Calculated properties

Bi$_2$Sb$_2$Se$_3$Te$_3$(010) slab [C2/m], 4.2-Å-thick slab | LDA | ionization potential: 4.67 eV
Na$_4$H$_3$F [Pm$\bar{3}$m] | r²SCAN+D3(BJ) | shear modulus (VRH average): 26.03 GPa | polycrystalline Young's modulus (Hill): 61.60 GPa | energy relative to the composition-weighted average of NaF and NaH in their Fm$\bar{3}$m forms: 6.794 meV atom⁻¹ | Poisson's ratio ν$_H$ in the Hill approximation: 0.183 | longitudinal sound speed in the polycrystalline material: 6.048 km/s | v$_t$ (polycrystal): 3.766 km/s
ordered W$_{0.5}$Mo$_{0.5}$Se$_2$ [Pmma] | HSE06@PBE | calculated direct band gap: 1.474 eV; vs lab value: W0.5Mo0.5Se2 (alloy, P63/mmc): smallest direct gap 1.56 eV (optical absorption at room temperature)
Sn$_2$GeSeTe$_2$(11$\bar{2}$0) slab [P3m1], 8.5-Å-thick slab | HSE06@PBE | ionization potential: 4.74 eV
hawleyite (CdS), (110) facet, 6.2-Å-thick slab | HSE06@PBE | ionization potential: 6.52 eV; vs lab value: CdS (phase not stated): ionisation energy 6.7 eV (single crystal, (110) face, 1x1 surface)
NbBiCl [P3m1], sheet, 3 layers | LDA (remark: doubtful) | workfunction: 4.11 eV
TiSe(100) slab [Pnma], 6.4-Å-thick slab | PBE (remark: doubtful: it includes the strain energy of another functional's geometry) | surface formation energy: 1.14 J m⁻²
Pb2SSe [P4/nmm], (100) surface, 8.5 Å film | r2SCAN | nearest-neighbor distance averaged over all atoms: 2.796 Å | film thickness measured between the outermost atomic centers: 6.543 Å | smallest interatomic separation: 2.746 Å
B3 AlSb | HSE06 | calculated energy gap: 1.88 eV; vs lab value: band gap 1.6 eV
Hg5Se4Te [I-4m2], (100) surface, 6.6 Å film | PBEsol | nearest-neighbor distance averaged over all atoms: 2.635 Å | film thickness measured between the outermost atomic centers: 5.008 Å | smallest interatomic separation: 2.603 Å
PtCu5 [C2/m], (100) surface, 12.9 Å film | r2SCAN | calculated energy gap: 0.00 eV
Be2CdZnTe3Se [Cm], (010) surface, 8.2 Å film | r2SCAN | conduction band minimum below the vacuum level: 3.21 eV
InAl$_2$BP$_4$(11$\bar{2}$0) slab [P3m1], 5.6-Å-thick slab | PBEsol | surface formation energy: 0.62 J m⁻²
ordered MoS$_{1.5}$Te$_{0.5}$ [Cm] | r²SCAN+D3(BJ) | atomic volume: 19.8 Å³/atom
HfGeSi$_4$N$_8$ [I$\bar{4}$], neutral H interstitial defect, pure-element reservoirs, 28-atom supercell | PBEsol | energy of formation: 1.26 eV
Al2PAs [R3m], (11-20) surface, 11.8 Å film | PBEsol | nearest-neighbor distance averaged over all atoms: 2.375 Å | film thickness measured between the outermost atomic centers: 10.53 Å | smallest interatomic separation: 2.325 Å
Ba$_2$ZrSnO$_6$ [Fm$\bar{3}$m] | r2SCAN | formation energy from the elements: -3.10 eV/atom
SrWO$_4$ [I4$_1$/amd], vanadium incorporated on the W sublattice, 25% V-doped | PBEsol | total magnetic moment per cell: 1 μ_B | max. atomic spin moment m$_s$: 0.210 μ_B
Ca$_3$SiO [Imma], neutral O interstitial, supercell of 30 atoms | PBEsol | maximum displacement of a host atom from its unrelaxed position: 0.615 Å
CuAl2-type CrSb$_2$, Ge incorporated on the Sb sublattice, 1 out of 16 | PBE | lattice parameter along the a axis: 6.495 Å | c lattice constant: 5.713 Å | average distance from the dopant site to its 5 nearest neighbors: 2.810 Å | ΔV/V (per-atom volumes): -1.901 %
ordered Mg$_{0.5}$Zn$_{0.5}$O(11$\bar{2}$0) slab [R$\bar{3}$m], 9.0-Å-thick slab | PBEsol | ionization potential: 4.85 eV
TiMoSi4 [F222], (110) surface, 8.1 Å film | PBEsol | electronic DOS in a window of about ±0.2 eV centered on the Fermi energy: 0.515 states/eV per atom
ThTi$_2$O$_6$ [C2/c], Mn incorporated on the Ti sublattice, 1 out of 8 | r²SCAN+rVV10 (remark: doubtful: it includes the strain energy of another functional's geometry) | substitutional energy: 3.89 eV
α-quartz SiO$_2$(0001) slab [P3$_2$21], 10.9-Å-thick slab | PBE0@PBE | calculated direct band gap: 6.517 eV; vs lab value: bulk SiO2 (P42/mnm): optical gap 8.75 eV (single crystal, 290 K, optical absorption threshold)